Calculated properties

HSE06 gives ordered Cd₀.₂Zn₀.₈S₀.₆Te₀.₄ [Imm2] an a-axis lattice constant of 4.087 Å, a unit-cell parameter b of 4.121 Å, a lattice parameter c of 28.99 Å, a ρ of 4.934 g cm⁻³ and an average nearest-neighbour interatomic distance of 2.459 Å.

r2SCAN gives rhombohedral BaBiO3 [R-3] an a-axis lattice constant of 6.196 Å, a lattice parameter c of 14.96 Å, a ρ of 7.900 g cm⁻³ and an average nearest-neighbour interatomic distance of 2.264 Å. As measured, it has a = 6.173, c = 15.015 Å (diffraction). As measured, BaBiO3 (orthorhombic) has a density of 7.88 g/cm³.

r2SCAN predicts that B₂BaGeO₆ [R-3] (+1.5% uniaxial strain parallel to [0001]) has an a-axis lattice constant of 4.835 Å, a lattice parameter c of 17.52 Å, a ρ of 4.599 g cm⁻³, an average nearest-neighbour interatomic distance of 1.561 Å, a shortest center-to-vertex distance in the B coordination polyhedron of 1.376 Å and a first-shell B bond distance (max.) of 1.376 Å.

r2SCAN gives F₆HgNa₃ [R3] an a-axis lattice constant of 5.732 Å, a lattice parameter c of 15.04 Å, a ρ of 4.465 g cm⁻³ and an average nearest-neighbour interatomic distance of 2.207 Å.

r2SCAN gives ordered Sn₀.₁₂₅Si₀.₃₇₅Ge₀.₅ [P3m1] an a-axis lattice constant of 4.013 Å, a lattice parameter c of 13.25 Å, a ρ of 4.435 g cm⁻³ and an average nearest-neighbour interatomic distance of 2.441 Å.

HSE06 gives ordered FrTlI₁.₅Br₀.₅ [Pm] (+2% uniaxial strain parallel to [001]) an a-axis lattice constant of 8.985 Å, a unit-cell parameter b of 5.214 Å, a lattice parameter c of 9.321 Å, a ρ of 5.299 g cm⁻³, an average nearest-neighbour interatomic distance of 3.610 Å and a shortest center-to-vertex distance in the Tl coordination polyhedron of 3.539 Å.

r2SCAN gives Al₂Sc [P6₃/mmc] an a-axis lattice constant of 5.331 Å, a lattice parameter c of 8.761 Å, a ρ of 3.047 g cm⁻³ and an average nearest-neighbour interatomic distance of 2.787 Å. Experimentally, Al2Sc (Fd-3m) has a density of 3.017 g/cm³ (X-ray density).

r2SCAN+D3(BJ) gives N₂SiZn [R3m] an a-axis lattice constant of 3.044 Å, a lattice parameter c of 15.49 Å, a ρ of 4.867 g cm⁻³, an average nearest-neighbour interatomic distance of 1.770 Å, a shortest center-to-vertex distance in the N coordination polyhedron of 1.640 Å and a first-shell N bond distance (max.) of 2.092 Å.

r2SCAN gives Cu2ZnSnSeTe3 [Cm] (+1% biaxial strain in the (001) plane) an a-axis lattice constant of 8.574 Å, a unit-cell parameter b of 8.615 Å, a lattice parameter c of 7.318 Å, a ρ of 5.849 g cm⁻³, an average nearest-neighbour interatomic distance of 2.520 Å and a shortest center-to-vertex distance in the Se coordination polyhedron of 2.432 Å.

r2SCAN predicts that AsCsZn [C2/m] (under 1 GPa) has an a-axis lattice constant of 14.28 Å, a unit-cell parameter b of 4.170 Å, a lattice parameter c of 6.585 Å, a ρ of 4.787 g cm⁻³, an average nearest-neighbour interatomic distance of 2.821 Å and a shortest center-to-vertex distance in the As coordination polyhedron of 2.409 Å.

r2SCAN+rVV10 predicts that MoNbSe₂Te₂ [P3m1] has an a-axis lattice constant of 3.501 Å, a lattice parameter c of 13.60 Å, a ρ of 6.927 g cm⁻³ and an average nearest-neighbour interatomic distance of 2.635 Å.

r2SCAN predicts that Ga₅MoSc₂ [I4mm] has an a-axis lattice constant of 6.184 Å, a lattice parameter c of 6.947 Å, a ρ of 6.682 g cm⁻³ and an average nearest-neighbour interatomic distance of 2.644 Å.

r2SCAN gives Sc2SiTe [R-3m] an a-axis lattice constant of 3.992 Å, a lattice parameter c of 20.14 Å, a ρ of 4.402 g cm⁻³, an average nearest-neighbour interatomic distance of 2.790 Å, a shortest center-to-vertex distance in the Te coordination polyhedron of 2.991 Å and a first-shell Te bond distance (max.) of 2.991 Å.

HSE06+D3 gives O [P4₂/mnm] (under 3 GPa) (remark: doubtful: two programs disagree under rVV10) an a-axis lattice constant of 4.181 Å, an average nearest-neighbour interatomic distance of 1.207 Å, a shortest center-to-vertex distance in the O coordination polyhedron of 1.207 Å, a first-shell O bond distance (max.) of 1.207 Å and a (V − V_0)/V_0 of -25.47 %.

r2SCAN gives AgNi₂S₄V [P-42m] (+2.4% uniaxial strain parallel to [110]) an a-axis lattice constant of 5.355 Å, a lattice parameter c of 5.802 Å, a ρ of 4.039 g cm⁻³, an average nearest-neighbour interatomic distance of 2.254 Å, a shortest center-to-vertex distance in the Ni coordination polyhedron of 2.225 Å and a first-shell Ni bond distance (max.) of 2.231 Å.

HSE06 gives Ag₄Te₄Ti [I-42m] an a-axis lattice constant of 6.501 Å, a lattice parameter c of 12.73 Å, a ρ of 6.110 g cm⁻³, an average nearest-neighbour interatomic distance of 2.711 Å and an average distance from Te to its 5 nearest neighbors of 2.772 Å.